Calculated properties

## CuAgSrGe2 (space group I-4m2, no. 119)
PET-OMat-S (machine-learned potential) results
formation energy: -0.33 eV per atom

## AgYGe (space group P6_3mc, no. 186)
HSE results
lowest optical phonon at the zone centre (negative if imaginary): 89.28 cm⁻¹

## GaHg2AuS4 (space group I-42m, no. 121)
PET-OMat-S (machine-learned potential) results
formation energy: -0.25 eV per atom

## Zn3BeS4 (space group P-43m, no. 215), +1.6% [001] uniaxial strain, lateral dimensions fixed
LDA results
lowest optical phonon at the zone centre (negative if imaginary): 97.08 cm⁻¹
mean electronic relative permittivity: 5.980
long-wavelength refractive index (mean over directions): 2.445
birefringence (extraordinary less ordinary index): 0.013

## Al2Au2Se3S (space group P1, no. 1)
rev-vdW-DF2 results
remark: doubtful: it includes the strain energy of another functional's geometry
energy of mixing from AuAlS2 and AuAlSe2 in the P2/c structure: 7.534 meV/atom

## ZnSc2GeN4 (space group I-4, no. 82)
r²SCAN results
volume: 12.8 Å³ per atom

## Cd2BaCs2Se4 (space group C2/m, no. 12), under uniaxial strain of +2.4% in the [100] direction
GGA-PBEsol results
static dielectric constant: 11.2

## GaHg2Ca3 (space group P4/mmm, no. 123)
GGA-PBEsol results
volume: 25.0 Å³ per atom

## SnAu2Y (space group I4/mmm, no. 139)
GGA-PBEsol results
phonon-limited resistivity at 300 K: 17.9 μΩ cm

## cubic perovskite strontium ferrate(IV) (space group Pm-3m, no. 221), +4.5% [001] uniaxial strain, lateral dimensions fixed
r2SCAN+rVV10 results
calculated band gap: 0.00 eV
experiment: SrFeO3 (Pm-3m): band gap = 0.0 eV (film, ellipsometry)

## LaSc2NO2 (space group P-3m1)
r²SCAN results
phonon-limited resistivity at 300 K: 13.8 μΩ cm

## ZnHg2Mg3S6 (space group P3m1, no. 156)
HISS+SOC results
calculated band gap: 2.08 eV

## ZrYSb2 (space group C2/m, no. 12)
GGA-PBEsol results
density of states within about 0.4 eV of the Fermi level: 0.476 states/eV per atom

## PtBaSe (space group P6_3/mmc, no. 194)
r²SCAN results
volume: 25.8 Å³ per atom

## FeRhSrB2 (space group I-4m2, no. 119)
SevenNet-l3i5 (machine-learned potential) results
remark: without LO-TO splitting
highest zone-center phonon: 526 cm⁻¹

## SnAuAgPd3 (space group Pm, no. 6)
PBEsol+DMFT results
largest lasting moment of a d shell in the paramagnet: 0.010 μB
largest instantaneous moment of a d shell: 0.650 μB
mass enhancement of the quasiparticles: 1.017

## BiNiLa (space group F-43m, no. 216), sheared by +3.6% between the [001] and [110] axes
HISS+SOC results
calculated smallest direct gap: 0.903 eV
energy relative to the unstrained cell: 2.872 meV/atom
shear stress: 1.021 GPa

## Ga2In4P3As3 (space group P3m1, no. 156)
GGA-PBEsol results
elastic constant C44: 28.45 GPa
Poisson's ratio (Hill average): 0.285
Vickers hardness (empirical estimate): 4.825 GPa
longitudinal speed of sound in a polycrystal: 4.572 km/s
transverse speed of sound in a polycrystal: 2.507 km/s
elastic Debye temperature: 284.8 K

## ZnAu2SiS4 (space group Pmn2_1, no. 31)
r²SCAN results
remark: without LO-TO splitting
highest zone-center phonon: 515 cm⁻¹

## GaAlBP3 (space group Imm2)
PET-MAD-S 1.6 (machine-learned potential) results
elastic Debye temperature: 588.9 K

## NbAu3Se2Te2 (space group Cmm2, no. 35)
HSE results
electron effective mass: 0.40 electron masses

## Sr2Ca4TeSeS4 (space group C2)
r²SCAN results
mean distance from Se to its 6 nearest neighbours: 3.006 Å
mean distance from S to its 6 nearest neighbours: 2.956 Å

## BiVBaO6 (space group P312, no. 149)
r2SCAN+D3(BJ) results
formation energy: -2.09 eV per atom

## Pd2CaP2 (space group P4/mmm, no. 123)
PET-OMat-S (machine-learned potential) results
shear modulus (Hill average): 36.33 GPa
Young's modulus (Hill average): 97.23 GPa
elastic constant C11: 153.9 GPa
elastic constant C12: 57.92 GPa
elastic constant C13: 66.64 GPa
elastic constant C33: 227.1 GPa

## TiYB4 (space group P6/mmm, no. 191)
GGA-PBEsol results
remark: without LO-TO splitting
highest zone-center phonon: 805 cm⁻¹

## MoV (space group P4/mmm, no. 123), superlattice with 3/3 periodicity
GGA-PBEsol results
density of states within about 0.4 eV of the Fermi level: 0.878 states/eV per atom
shear modulus (Hill average): 77.00 GPa
Young's modulus (Hill average): 208.5 GPa
Drude plasma energy (mean over directions): 6.745 eV
Drude plasma energy (in the basal plane): 7.270 eV
Drude plasma energy (along c): 5.549 eV

## IrPt3Mo4 (space group Cmm2, no. 35)
vdW-DF-cx results
density of states within about 0.2 eV of the Fermi level: 0.594 states/eV per atom

## PtRu2Sc3 (space group Cmmm, no. 65)
r²SCAN results
volume: 16.6 Å³ per atom

## SrMg2O3 (space group Immm)
LDA results
calculated band gap: 3.51 eV

## ZrSrTeO6 (space group P312, no. 149)
GGA-PBEsol results
volume: 14.8 Å³ per atom

## CuPt-ordered In0.5Ga0.5P, ε_biax = +3% in the (10-10) plane
GGA-PBEsol results
energy relative to the unstrained cell: 17.24 meV/atom
mean in-plane stress, positive in tension: 4.077 GPa

## Sc2SiGeS6 (space group R3), on the lattice of Sc2SiGeSe6
MACE-MPA-0+D3(BJ) (machine-learned potential) results
lowest optical phonon at the zone centre (negative if imaginary): 86.59 cm⁻¹